| compound | space group | system | theory | remark | result | measured |
|---|---|---|---|---|---|---|
| monoclinic Sn2O3 | C2/m, #12 | +2% biaxial strain in the (001) plane | r2SCAN+D3(BJ) | without LO-TO splitting | highest zone-center phonon frequency 682 cm⁻¹ | - |
| monoclinic Sr2Ag3In | Cm, #8 | - | r2SCAN | without LO-TO splitting | highest zone-center phonon frequency 141 cm⁻¹ | - |
| spinel ZnIn2O4 | Fd-3m, #227 | - | PBEsol | - | highest zone-centre vibration of the computed cell 576.0 cm⁻¹ | - |
| trigonal MgGeN2 | P3m1, #156 | -1% uniaxial strain along [0001] | PBE0 | - | calculated band gap 2.2 eV | MgGeN2 (Pna21): band gap 4.28 eV (film, optical transmittance) |
| rhombohedral In5Ga2N5As2 | R3m, #160 | at 3 GPa | HSE06 | - | calculated band gap 0.0 eV | - |
| hexagonal ordered Si0.5Ge0.5 | P63mc, #186 | - | PBEsol | - | lowest optical phonon at the zone centre (negative if imaginary) 40.57 cm⁻¹ | - |
| cubic Mg3GeN | Pm-3m, #221 | - | PBEsol | without LO-TO splitting | highest zone-center phonon frequency 519 cm⁻¹ | - |
| hexagonal YZnP | P-6m2, #187 | - | PBEsol | doubtful | resistivity at 300 K 44 μΩ cm | - |
| HgZn3S2Se2 | P3m1 | - | Stillinger-Weber (force field) | - | elastic constant C44 24.98 GPa; Poisson's ratio (Hill average) 0.333; longitudinal speed of sound in a polycrystal 4.433 km/s; transverse speed of sound in a polycrystal 2.217 km/s; elastic Debye temperature 262.0 K | - |
| MnP-type NiSi | Pnma, #62 | +0.75% uniaxial strain along [010] | rev-vdW-DF2 | - | volume 12 Å³ per atom | unstrained NiSi (Pnma): volume 12.15 Å³/atom (diffraction) |
| triclinic ScPOTeSe2 | P1, #1 | on the lattice of AlPOTeSe2 | HSE06 | - | calculated smallest direct gap 1.815 eV | - |
| rhombohedral HfZrSnS6 | R3, #146 | at 2 GPa | HSE06+D3(BJ) | - | calculated band gap 1.0 eV | - |